Simulation summary

According to r²SCAN, LiPdCuH2 [P3m1] has an E_f of -0.17 eV per atom.
According to r²SCAN, hexagonal BaZnBO3F [No. 174] has a cell volume per atom of 13.6 A^3/atom. When BaZnBO3F (P-6) is measured, the volume is 13.59 Å³/atom (diffraction).